DFT results

According to r2SCAN, Ge3Si3N8 (Pm) has a lattice constant a of 7.810 Å, a lattice constant b of 2.993 Å, a lattice constant c of 7.839 Å, a density of 4.328 g/cm³, a mean distance to the nearest neighbour of 1.765 Å and a β of the conventional cell of 119.9 °.
At the PBE level, substitutional Li on the Cd site (site 1 of 2) in Cd2MgO4Zn (P3m1) (1 in 8) shows a lattice constant a of 3.403 Å, a lattice constant c of 11.30 Å, a mean distance from the doped site to its 4 nearest neighbours of 2.027 Å and a change in volume per atom of -2.901 %.
At the PBEsol level, Cu substituting for Mn in MnS (R-3m) (1 in 14) shows a lattice constant a of 3.555 Å, a lattice constant c of 8.608 Å, a mean distance from the doped site to its 6 nearest neighbours of 2.469 Å and a change in volume per atom of -1.384 %.
At the PBE+D3(BJ) level, ZrSe3 (zirconium triselenide) (P21/m) shows a lattice constant a of 5.346 Å, a lattice constant b of 3.721 Å, a lattice constant c of 9.326 Å, a density of 5.925 g/cm³, a mean distance to the nearest neighbour of 2.559 Å and a β of the conventional cell of 97.41 °. Experiment gives it a = 5.411, b = 3.749, c = 9.44 Å (on the paper's own axes).
At the PBEsol level, substitutional As on the Te site in ordered HgTe0.75S0.25 (P-43m) (1 in 12) shows a lattice constant a of 6.328 Å, a mean distance from the doped site to its 4 nearest neighbours of 2.570 Å and a change in volume per atom of -1.654 %.
At the PBE level, substitutional Ga on the Si site (next to 3 Ge, 2 Si and 5 W) in GeSi5W3 (Fmm2) (1 in 15) shows a lattice constant a of 4.603 Å, a lattice constant b of 13.81 Å, a lattice constant c of 7.981 Å, a mean distance from the doped site to its 10 nearest neighbours of 2.683 Å and a change in volume per atom of 0.721 %.
According to PBE, substitutional Ge on the In site in Al3GaIn2N6 (P31m) (1 in 6) has a lattice constant a of 5.663 Å, a lattice constant c of 5.342 Å, a mean distance from the doped site to its 4 nearest neighbours of 1.914 Å and a change in volume per atom of -1.157 %.
At the PBEsol level, L21 Co2MnSi shows a lattice constant a of 5.560 Å, a density of 7.762 g/cm³, a mean distance to the nearest neighbour of 2.408 Å and a shortest distance between two atoms of 2.408 Å. When it is measured, a = 5.62 Å (diffraction).
According to PBEsol, BaSrTi2O6 (BST50) (I4mm) has a lattice constant a of 5.558 Å and a lattice constant c of 7.954 Å.
At the PBE level, CeCu2Ge2 (I4/mmm) shows a lattice constant a of 4.164 Å, a lattice constant c of 10.21 Å, a density of 7.734 g/cm³, a mean distance to the nearest neighbour of 2.604 Å and a shortest distance between two atoms of 2.455 Å. Measurements on CeCu2Ge2 (I4/mmm) find a = 4.17, c = 10.21 Å (X-ray powder diffraction at room temperature).
At the PBEsol level, MgFeF4 (Cmmm) shows a lattice constant a of 6.671 Å, a lattice constant b of 6.813 Å, a lattice constant c of 3.018 Å, a density of 3.780 g/cm³, a mean distance to the nearest neighbour of 1.992 Å and a mean distance from Fe to its 6 nearest neighbours of 2.065 Å.
According to PBEsol, substitutional S on the N site (next to 1 Ga and 3 In) in ordered In0.5Ga0.5N (R3m) (12.5% S) has a lattice constant a of 3.424 Å, a lattice constant c of 17.08 Å, a mean distance from the doped site to its 4 nearest neighbours of 2.369 Å and a change in volume per atom of 7.788 %.